We ran r²SCAN+rVV10 on monoclinic OsSiS (P21/c) and found that its modulus of rigidity is 137 GPa and its modulus of elasticity in tension is 331 GPa.
When the (103) face of orthorhombic NiRh2O4 (nickel rhodite) (Imma) (on: cation) is calculated with r²SCAN+U (remark: with the H2O split), the H2O adsorption energy at a metal or metalloid cation site is -1.38 eV and the cation-site adsorption energy of H2O relative to that of NH3 is 0.49 eV.
When trigonal Cu2BaSiTe4 (P3121) is calculated with r²SCAN, the K_0 is 39 GPa.
We ran HSE06 on orthorhombic Al3ScN4 (Pmn21) and found that its ΔE_f is -1.54 eV atom⁻¹.
We ran r²SCAN on NaCl-type strontium monoxide and found that its density is 5.01 g/cm^3, its E_compound − E_competing phases is -830 meV per atom and its atomization energy per atom is 5.29 eV atom⁻¹. As measured, it has a density of 4.9 g/cm³ and a cohesive energy of 239.8 kcal/mol (rock salt).
When cubic V3Ta5Cs8N16 (P-43m) is calculated with HSE06, the theoretical E_gap is 2.16 eV.
When orthorhombic Si3O3N2(110) surface (Ima2) is calculated with r²SCAN, the surface formation energy is 2.14 J/m².
We ran HSE06 on monoclinic In3Cd3As2PSe3 (Cm) (carriers: electrons) and found that its smallest principal electron effective mass (HSE06) is 0.07 m0, its maximum eigenvalue of the electron effective mass tensor at the HSE06 level is 0.08 m0, its assured m*_DOS,e (HSE06) is 0.07 m0, its n-type Fermi surface complexity factor N_v*K* from HSE06 is 0.9, its assured Fermi surface complexity factor for electrons from HSE06 is 0.9 and its minimum vertical separation between the two lowest conduction bands near the CBM (HSE06) is 1.42 eV.
When orthorhombic AlSi4C4N (Cmc21) is calculated with r²SCAN, the magnetization M is 0.00 μ_B/atom.
When tetragonal TaCuAg2S4 (P-42m) is calculated with HSE06, the theoretical lowest direct bandgap is 3.40 eV, the theoretical electronic band gap E_g with SOC included is 2.78 eV, the density is 4.63 g/cm^3 and the E_compound − E_competing phases is -7 meV per atom.
We ran HSE06 on cubic Cd2SiO4 (cadmium orthosilicate) (Fd-3m) and found that its ΔE_f is -1.77 eV atom⁻¹.
We ran optB88-vdW on rhombohedral Bi16Se3 (R-3m) and found that its ΔE_f is -0.09 eV atom⁻¹.
We ran r²SCAN+rVV10 on rhombohedral Sn4TeBr6 (R3) and found that its ΔE_f is -0.65 eV atom⁻¹.
When Na4CaOs3O12 (P3) is calculated with r²SCAN, the theoretical lowest direct bandgap is 0.55 eV.
When orthorhombic Pa3SmNd2O12 (Imma) is calculated with HSE06 (remark: 4f levels left out), the theoretical E_gap is 4.41 eV.
When LiTi5Sb3 (P63/mcm) is calculated with r²SCAN, the modulus of rigidity is 57 GPa and the modulus of elasticity in tension is 144 GPa.
When tetragonal TaOBr3 (tantalum oxide tribromide) (P42/mnm) is calculated with HSE06, the theoretical lowest direct bandgap is 3.32 eV.
We ran r²SCAN+rVV10 on orthorhombic CuSe (cupric selenide) (Pbca) and found that its ΔE_f is -0.09 eV atom⁻¹. As measured, CuSe (P63/mmc) has a formation enthalpy of -39.5 kJ/mol (powder, 298.15 K, calorimetry).
When the (11-3) surface of Li12Mg3Hf2Zr7N18 (Cm) is calculated with r²SCAN, the surface formation energy is 1.71 J/m².
We ran the study of a defect in HSE06 (with r²SCAN's lattice and size correction) on an O vacancy (V_O) in rhombohedral NbLiTeO6 (R3) and found that its donor ionisation energy E_C − E_D calculated with HSE06 is 1.69 eV and its HSE06 energy separation between the deepest anion vacancy level and the nearer band edge is 1.69 eV.
When trigonal Ta2Hf6BaSb4S24 (P-31m) is calculated with r²SCAN, the K_0 is 22 GPa.
We ran r²SCAN+rVV10 on Hg2Cd5Zn2Te3Se6 (I-4m2) and found that its atomic volume is 28.9 Å3/atom.
We ran r²SCAN+D4 on trigonal TaSc6Te7I7 (P-3) and found that its density is 5.28 g/cm^3 and its E_compound − E_competing phases is 100 meV per atom.
We ran r²SCAN+U on triclinic AuGe7V16O48 (P1) and found that its Debye velocity v_D is 4.32 km/s, its fastest elastic wave speed in any crystal direction is 8.92 km/s, its speed of the slowest acoustic mode in its slowest direction is 2.79 km/s, its acoustic impedance Z (polycrystal) is 38.4 MRayl and its κ_min (Cahill, 300 K) is 1.39 W/mK.
When orthorhombic Ga2Ni5C(001) surface (Cmm2) (slab: large) is calculated with the study of adsorption in BEEF-vdW (on RPBE's structures), the σ(E_ads) of COOH from the BEEF-vdW ensemble is 0.23 eV, the σ(E_ads) of HCOO from the BEEF-vdW ensemble is 0.31 eV and the spread of the binding energy difference between adsorbed COOH and HCOO across the BEEF-vdW ensemble is 0.21 eV.
We ran HSE06 on B3 magnesium selenide and found that its theoretical E_gap is 3.67 eV. Experiment gives MgSe (F-43m) a band gap of 4.05 eV (zinc blende, 300 K).
We ran r²SCAN on rhombohedral Th2LaKTe4(01-15) surface (R-3m) and found that its vacuum work function is 2.62 eV.
We ran r²SCAN+rVV10 on rhombohedral Zn3CdO4 (R3m) and found that its atomic volume is 12.7 Å3/atom.
We ran r²SCAN+rVV10 on rhombohedral Bi3Nd2Ba2 (R-3m) (remark: 4f levels left out) and found that its theoretical E_gap is 0.00 eV.
When tetragonal MgAl2O4 (magnesium aluminium oxide) (P4122) is calculated with r²SCAN, the density is 3.64 g/cm^3, the E_compound − E_competing phases is 20 meV per atom and the atomization energy per atom is 6.13 eV atom⁻¹. Experiment gives MgAl2O4 (Fd-3m) a cohesive energy of 6.101 eV per atom. Experiment gives MgAl2O4 (spinel, Fd-3m) a density of 3.59 g/cm³ (specific gravity).
When Heusler PbPd2Ho(110) surface is calculated with RPBE, the DFT-RPBE adsorption energy E_ads of C is 3.04 eV, the CH3 adsorption energy (RPBE) is 0.96 eV and the RPBE-calculated ΔE_ads(C) − ΔE_ads(CH3) is 2.08 eV.
We ran r²SCAN on monoclinic GaVO4 (gallium orthovanadate) (C2/m) and found that its atomic volume is 11.4 Å3/atom.